When Cu2HgGeTe3S (Cm) is calculated with r2SCAN+rVV10, the calculated band gap is 0.00 eV.
We ran GGA-PBEsol on Ca3MgPd3 (No. 63) and found that its modulus of rigidity (G) is 25 GPa and its Young's modulus (Y) is 65 GPa.
When SiSe2 (Ibam) is measured, the volume is 28.28 Å³/atom (diffraction). When silicon(IV) selenide (No. 122) is calculated with HSE, the volume per atom is 52.7 Å³ per atom.
When a (201) slab of LuHf3C4 (No. 65) is calculated with r²SCAN, the workfunction is 4.36 eV.
We ran r²SCAN on Tl8Cd3Zn9Te16 (No. 3) (temperature: 300) and found that its κph ∥ c (300 K, BTE, r2SCAN) is 0.43 W m⁻¹ K⁻¹.
We ran r²SCAN on a (310) slab of CsGeBi (No. 20) (remark: perhaps lowered by a distortion) and found that its surface energy per unit area is 0.18 J m-2.
When MgNi2Ge (Fm-3m) is calculated with r2SCAN, at 300 K with vibrations, the vibrationally corrected r²SCAN volume at 300 K is 12.71 Å³ per atom.
When the (01-18) surface of BeSi2S (R3m) is calculated with r²SCAN (remark: may be polar), the surface energy per unit area is 0.99 J m-2.
We ran r2SCAN+rVV10 on AgCuHgZnBr6 (C2) and found that its mean refractive index change per unit pressure is 38.51 10⁻³ per GPa, its maximum stress-optic coefficient is 134.9 per TPa, its maximum acousto-optic figure of merit M2 for longitudinal waves is 94.87 10⁻¹⁵ s³/kg and its highest value of the Brillouin figure n⁷p²/(ρv) is 1412.7 10⁻⁹ m² s/kg.
We ran r2SCAN+rVV10 on Bi2In3Sb4S12Cl3 (No. 12) and found that its compression modulus is 41 GPa.
We ran r²SCAN on the (100) surface of Rb2BrCl5 (P21/m) and found that its surface energy per unit area is 0.12 J m-2.
We ran r²SCAN on Sr2YN2 (No. 59) (remark: the magnetic order is undecided) and found that its maximum atomic magnetic moment μ_max is 0.02 Bohr magnetons, its saturation magnetization is 0.03 T and its modulus of the electron spin polarization P(EF) is 16 %.
When HfGeSi (No. 63) (spin-orbit: if heavy) is calculated with Ziman's formula (on r2SCAN's electron-phonon coupling, with PBEsol's spin-orbit correction), the temperature coefficient of the phonon-limited resistivity at 300 K (r2SCAN, with any spin-orbit correction) is 0.383 % per K.
We ran the Boltzmann equation for a metal (on r2SCAN's electron-phonon coupling, with PBEsol's spin-orbit correction) on Ta3Ru (P4/mmm) (spin-orbit: if heavy) and found that its r2SCAN electron-phonon resistivity at 300 K, SOC-corrected where applicable is 9.07 μΩ·cm, its electrical resistivity due to phonon scattering at 300 K in the direction of highest conductivity (r²SCAN plus any spin-orbit coupling correction) is 7.82 μΩ·cm, its resistivity along the most resistive direction divided by that along the least resistive (r²SCAN, any spin-orbit correction included) is 1.71, its conduction-electron mean free path at 300 K calculated with r2SCAN plus any correction for spin-orbit interaction is 16.1 nm, its r2SCAN Drude scattering time τ of electrons at 300 K, including any SOC correction is 20.1 fs and its electrical resistivity of a square nanowire 8 nm wide at 300 K (r2SCAN, with any SOC correction) is 26.2 μΩ·cm.
When Be5Se4S (No. 160) is calculated with HSE, the calculated lowest direct bandgap is 4.59 eV.
When Ge5P12Se5 (Pm) is calculated with r2SCAN+rVV10, the modulus of rigidity (G) is 14 GPa and the Young's modulus (Y) is 35 GPa.
Measurements on NiSi (Pnma) find a formation enthalpy of -85.3 kJ/mol (298 K). We ran r²SCAN on NiSi (Pmmn) and found that its formation energy from the elements is -0.41 eV/atom.
We ran HSE on behierite (tantalum orthoborate) and found that its calculated band gap is 5.26 eV.
We ran r2SCAN+rVV10 on a (111) slab of TiNb2 (No. 69) and found that its surface energy per unit area is 2.55 J m-2.
When GeSi9C10 (No. 25) is calculated with r²SCAN, the compression modulus is 224 GPa.
We ran HSE06 with spin-orbit coupling where it matters, averaged at 300 K, over all directions on BeIn2S4 (No. 227) and found that its average hole effective mass (HSE06) is 1.54 m₀.
We ran r2SCAN+rVV10 on a (0001) slab of Hg2Ta3Se6 (No. 160) and found that its surface energy per unit area is 0.20 J m-2.
When a (111) slab of orthorhombic perovskite SrNbO3 is calculated with r²SCAN, the surface energy per unit area is 1.50 J m-2.
When In2ClF2 (No. 139) is calculated with r2SCAN+rVV10, the ρ_calc is 5.54 g/cm3, the energy relative to competing phases is 148 meV atom⁻¹, the atomisation energy per atom is 3.45 eV/atom and the DOS(EF) is 0.35 per eV per atom.